Calculated properties

With HSEsol, we obtain for Cs2GeBr4 (I4/mmm, tetragonal) a magnetic moment of 0.0 Bohr magnetons per atom.

With r²SCAN+rVV10, we obtain for H5BNCl (Cmc21) a magnetic moment of 0.0 Bohr magnetons per atom.

With DFT (PBE), we obtain for full-Heusler Pd2MnSn a magnetic moment of 1.0 Bohr magnetons per atom. As measured, it has a saturation moment per atom of 1.05 μB (ground state).

With r²SCAN+rVV10, we obtain for the Mn-Ni-Be compound Mn2Ni2Be (I4/mmm, tetragonal) a magnetic moment of 0.0 Bohr magnetons per atom.

With DFT (r2SCAN), we obtain for VWB2 (Amm2) a magnetic moment of 0.0 Bohr magnetons per atom.

With DFT (r2SCAN), we obtain for barium titanium iron hydride (BaTiFeH6) (P-6m2, hexagonal) (remark: the magnetic order is undecided) a magnetic moment of 0.0 Bohr magnetons per atom.

Calculations on chromium nickel antimonide (Cr3NiSb4) (Fmm2, orthorhombic) with DFT (r2SCAN) yield a magnetic moment of 0.0 Bohr magnetons per atom.

With r²SCAN+rVV10, we obtain for K2Ba(OH)2S·6H2O (P4mm, tetragonal) a magnetic moment of 0.0 Bohr magnetons per atom.

With r²SCAN+U, we obtain for strontium cobalt vanadate (I4_1cd, tetragonal) a magnetic moment of 0.0 Bohr magnetons per atom.

Calculations on gallium vanadium fluoride (GaVF6) (R-3, rhombohedral) with r²SCAN+rVV10 (remark: the magnetic order is undecided) yield a magnetic moment of 0.2 Bohr magnetons per atom.

Calculations on rubidium silver zirconium sulfide (Rb2Ag2ZrS4) (C222, orthorhombic) with r²SCAN+rVV10 yield a magnetic moment of 0.0 Bohr magnetons per atom.

With DFT (r2SCAN), we obtain for BaCu2Se2 (Pnma) a magnetic moment of 0.0 Bohr magnetons per atom.

Calculations on ZrTiC2 (R-3m) with DFT (r2SCAN) yield a magnetic moment of 0.0 Bohr magnetons per atom.

With r²SCAN+rVV10, we obtain for silicon monofluoride (R-3m, rhombohedral) a magnetic moment of 0.0 Bohr magnetons per atom.

Calculations on the Li-Ga compound Li5Ga2 (C2/m, monoclinic) with DFT (r2SCAN) yield a magnetic moment of 0.0 Bohr magnetons per atom.

With HSEsol, we obtain for lithium tin selenide (Li4Sn3Se5) (R-3m, rhombohedral) a magnetic moment of 0.0 Bohr magnetons per atom.

Calculations on sodium cadmium oxide (Na2CdO2) (Cc, monoclinic) with hybrid DFT (HSE06) yield a magnetic moment of 0.0 Bohr magnetons per atom.

With r²SCAN+D4, we obtain for nitrogen dioxide (P2_1/m, monoclinic) a magnetic moment of 0.0 Bohr magnetons per atom.

Calculations on barium magnesium zirconium sulfide (BaMgZr2S6) (P-31m, trigonal) with r²SCAN+rVV10 yield a magnetic moment of 0.0 Bohr magnetons per atom.

With r²SCAN+U, we obtain for calcium cobalt rhodium oxide (Ca3CoRhO6) (C2/c, monoclinic) (remark: the magnetic order is undecided) a magnetic moment of 0.0 Bohr magnetons per atom. In experiments on Ca3CoRhO6 (R-3c), the saturation moment per atom is 0.3636 μB (in a saturating field, field-induced saturation magnetisation).

Calculations on NaMnF5 (C2/m) with r²SCAN+U yield a magnetic moment of 0.0 Bohr magnetons per atom.

With DFT (PBE), we obtain for the Cr-Ni-Cu-Al compound CrNi4Cu2Al (I4/mmm, tetragonal) a magnetic moment of 0.4 Bohr magnetons per atom.

With DFT (r2SCAN), we obtain for sodium magnesium hydride (Na3MgH5) (P4/mbm, tetragonal) a magnetic moment of 0.0 Bohr magnetons per atom.

Calculations on cobalt beryllium silicide (CoBeSi) (P4/nmm, tetragonal) with DFT (r2SCAN) yield a magnetic moment of 0.0 Bohr magnetons per atom.